Simulation summary

an estimate of Ce³⁺'s light (PBEsol ΔSCF and a learned potential's force constants, scaled to measurement) predicts that K5La4HO8 (P-1, #2) (site: La1) has an estimated photon energy of 5d → 4f emission from trivalent cerium of 1.21 eV.
an estimate of Ce³⁺'s light (PBEsol ΔSCF and a learned potential's force constants, scaled to measurement) predicts that LiSr2Mg2AlN4 (P21/m, #11) has an estimated photon energy of 5d → 4f emission from trivalent cerium of 1.78 eV.
an estimate of Ce³⁺'s light (r2SCAN+U ΔSCF and a learned potential's force constants, scaled to measurement) predicts that LiBaAl3N4 (P-1, #2) has an estimated photon energy of 5d → 4f emission from trivalent cerium of 2.21 eV.
an estimate of Ce³⁺'s light (PBEsol ΔSCF and a learned potential's force constants, scaled to measurement) gives CaLuYO4 (Pnma, #62) an estimated photon energy of 5d → 4f emission from trivalent cerium of 2.31 eV.
an estimate of Ce³⁺'s light (r2SCAN+U ΔSCF and a learned potential's force constants, scaled to measurement) gives Li4Ca3Si2N6 (C2/m, #12) an estimated photon energy of 5d → 4f emission from trivalent cerium of 2.08 eV.
an estimate of Ce³⁺'s light (r2SCAN+U ΔSCF and a learned potential's force constants, scaled to measurement) predicts that Rb5Gd2Sc3O10 (Cmcm, #63) has an estimated photon energy of 5d → 4f emission from trivalent cerium of 1.77 eV.
an estimate of Ce³⁺'s light (PBEsol ΔSCF and a learned potential's force constants, scaled to measurement) predicts that GdLu2Al5O12 (I-42d, #122) has an estimated photon energy of 5d → 4f emission from trivalent cerium of 2.58 eV.
an estimate of Ce³⁺'s light (r2SCAN+U ΔSCF and a learned potential's force constants, scaled to measurement) predicts that Li2CaMgAl2N4 (P-1) has an estimated photon energy of 5d → 4f emission from trivalent cerium of 1.63 eV.
an estimate of Ce³⁺'s light (PBEsol ΔSCF and a learned potential's force constants, scaled to measurement) gives Li3SrAlO4 (P-1, #2) an estimated photon energy of 5d → 4f emission from trivalent cerium of 2.65 eV.
an estimate of Ce³⁺'s light (r2SCAN+U ΔSCF and a learned potential's force constants, scaled to measurement) gives Ba2LuSi2O6F3 (P4/mmm, #123) an estimated photon energy of 5d → 4f emission from trivalent cerium of 3.29 eV.
an estimate of Ce³⁺'s light (PBEsol ΔSCF and a learned potential's force constants, scaled to measurement) gives LiBaMgAlSiN4 (I-4, #82) an estimated photon energy of 5d → 4f emission from trivalent cerium of 1.76 eV.
an estimate of Ce³⁺'s light (PBEsol ΔSCF and a learned potential's force constants, scaled to measurement) predicts that lithium strontium orthosilicate (P3121, #152) has an estimated photon energy of 5d → 4f emission from trivalent cerium of 3.04 eV.